formula, symmetry, system, functional, remark, result, lab value
AlAs, -, "neutral Al-on-As antisite (Al(As)), in the aluminum-rich limit, using a cell of 32 atoms", GGA-PBEsol, doubtful: the cell isn't fully relaxed, energy of formation 2.99 eV, -
triclinic ordered Ga₀.₆₂₅Al₀.₃₇₅P₀.₆₂₅As₀.₃₇₅, P1, "neutral vacant Ga site (Va(Ga)) (site 1 of 5), 32-atom supercell, referenced to the pure elements", SevenNet-l3i5 (machine-learned potential), -, energy of formation 1.99 eV, -
triclinic SrInBF₆, P1, -, HSE06, -, me* 0.85 m_e, -
tetragonal YAg₈, I4/mmm, -, rev-vdW-DF2, -, mean density of states in a window of roughly ±0.2 eV centred on EF 0.429 states/eV per atom, -
monoclinic Cu₂AgAuGa₄O₈, C2/m, -, HSE06, -, calculated density 7.565 g/cm3; nearest-neighbor distance averaged over all atoms 1.950 angstrom; a 10.34 angstrom; b-axis length 5.985 angstrom; c-axis lattice parameter 6.879 angstrom; angle between the a and c axes of the conventional cell 120.1 °, -
orthorhombic ordered In₀.₇₅Ga₀.₂₅Se₀.₇₅S₀.₂₅, Pmc2₁, -, HISS, -, me* 0.17 m_e, -
monoclinic CoCu₂Al, C2/m, "(010) slab, 4.0 Å thick layer", r²SCAN+rVV10, -, work function φ 4.33 eV, -
CaPtAl4, Cmcm, -, MS0, -, mean density of states in a window of roughly ±0.4 eV centred on EF 0.301 states/eV per atom, -
perovskite ZnGeO₃, Pnma, "substitutional Bi impurity at the Ge site (Bi(Ge)), 1/8 substitution", LDA, "doubtful: the moment doesn't fit the electron count, so bands are partly filled on this k-mesh", total spin moment per cell 0.825 Bohr magnetons; largest on-site spin moment 0.151 Bohr magnetons, -
monoclinic La₃Ru₂Cu₄, C2/m, "(110) slab, 7.8 Å thick layer", optB86b-vdW, -, mean density of states in a window of roughly ±0.2 eV centred on EF 0.469 states/eV per atom, -
hexagonal CaCuBi, P6₃mc, "(101̄0) slab, 8.0 Å thick layer", r²SCAN, -, electron affinity (EA) 3.58 eV, -
MnCo5Ga4, P4/mmm, -, GGA-PBEsol, -, mean density of states in a window of roughly ±0.2 eV centred on EF 0.592 states/eV per atom; spin polarization P close to the Fermi level 43.31 %; Hill shear modulus 85.62 GPa; VRH Young's modulus 224.9 GPa; stiffness matrix element C11 263.0 GPa; stiffness matrix element C12 162.0 GPa, -
tetragonal Rb₂NiBr₅, I4mm, "(100) slab, 18.6 Å thick layer", GGA-PBEsol, -, electron affinity (EA) 5.64 eV, -
BaIrRhB2, I-4m2, "neutral H interstitial, 25-atom cell, from the pure elements", HSE06, doubtful: it includes the strain energy of another functional's geometry, energy of formation -0.55 eV, -
tetragonal NbPt₅Pd₂, I4/mmm, "neutral Pt-on-Nb antisite (Pt(Nb)), 32 atoms per supercell", HSE06, -, mean density of states in a window of roughly ±0.4 eV centred on EF 0.743 states/eV per atom, -
hexagonal LiO, P6₃/mmc, "substitutional Ge impurity at the O site (Ge(O)), 1/16 substitution", HSE06, -, calculated largest Eg near the Fermi energy 3.134 eV; calculated gap between the highest occupied and lowest unoccupied levels 0.096 eV; total spin moment per cell 2 Bohr magnetons; largest on-site spin moment 0.279 Bohr magnetons, "undoped LiO (P63/mmc): optical gap = 3.0 eV (powder, 295 K, UV/Vis diffuse reflectance)"
tetragonal HfZnGa₂, P4/mmm, "neutral vacant Hf site (Va(Hf)), 32 atoms per supercell", r²SCAN, -, "avg. 1NN radial relaxation around the defect (+ outward, − inward) -0.105 angstrom; maximum change in position of a host atom 0.117 angstrom", -
tetragonal ordered CdSe₀.₂Te₀.₈, I4̄, -, PET-MAD-S 1.6 (machine-learned potential), -, E_form -0.61 eV per atom, -
rhombohedral ordered Hg₀.₂Zn₀.₈S₀.₄Te₀.₆, R3m, "neutral Te-on-Hg antisite (Te(Hg)), 40 atoms per supercell", r²SCAN, -, total spin moment per cell 2 Bohr magnetons; largest on-site spin moment 0.571 Bohr magnetons, -
hexagonal Sc₃CuZn₃Si₂, P6̄2m, -, r²SCAN, -, mean density of states in a window of roughly ±0.4 eV centred on EF 0.288 states/eV per atom, -
ZnCN2, R-3m, "(10-10) surface, 9.3 Å film", GGA-PBEsol, -, electron affinity (EA) 4.21 eV, -
tetragonal ordered CoGa₀.₂Al₀.₈, P4/mmm, "(110) slab, 8.0 Å thick layer", LDA, doubtful: it includes the strain energy of another functional's geometry, surface energy γ 2.42 J/m², -
orthorhombic Sc₂SiSe, Cmcm, -, MS0, -, mean density of states in a window of roughly ±0.2 eV centred on EF 0.441 states/eV per atom, -
tetragonal NdRh₂B₂C, I4/mmm, "(100) slab, 3.8 Å thick layer", PBEsol+SOC, -, work function φ 3.96 eV, -
cubic CeMnNi₄, F4̄3m, "substitutional La impurity at the Ce site (La(Ce)), 1/4 substitution", TM, doubtful: it includes the strain energy of another functional's geometry, substitutional energy 0.71 eV, -
tetragonal TiTaNb, I4mm, "(100) slab, 6.5 Å thick layer", PET-OMAD-S (machine-learned potential), "doubtful: the cells may differ in a second way, such as a distortion that only some of them made, so their differences needn't come from the stated change", surface energy γ 2.19 J/m², -
BaPd5, P6/mmm, "Sr substituting for Ba, 1 in 6", r²SCAN, -, a 5.518 angstrom; c-axis lattice parameter 4.368 angstrom; average distance from the dopant site to its 18 nearest neighbors 3.384 angstrom; change in average atomic volume -0.650 %, -
rhombohedral SnSb₂Te₄, R3̄m, "substitutional Na impurity at the Sb site (Na(Sb)), 1/8 substitution", r²SCAN+rVV10, -, substitutional energy -1.18 eV, -
Cs2K2Ta3BiO12, Fmmm, -, MACE-MPA-0 (machine-learned potential), doubtful: the cell and its end members may not have kept one structure, energy relative to the composition-weighted average of K₄Ta₃BiO₁₂ and Cs₄Ta₃BiO₁₂ in their Im3̄m forms 10.60 meV per atom, -
tetragonal CaPd₄Bi₂, P4₂/mnm, "(100) slab, 4.0 Å thick layer", HSE06, -, calculated energy band gap 0.00 eV, -
hexagonal MoRuGe, P6̄m2, -, PBEsol+DMFT, -, max. long-lived d moment (PM state) 0.100 Bohr magnetons; largest instantaneous d-shell moment m_inst 1.783 Bohr magnetons; mass enhancement factor 1.134, -
InAlPSb, Pmc21, "Sn substituting for Sb, 1 in 8", r²SCAN, doubtful, substitutional energy 0.90 eV, -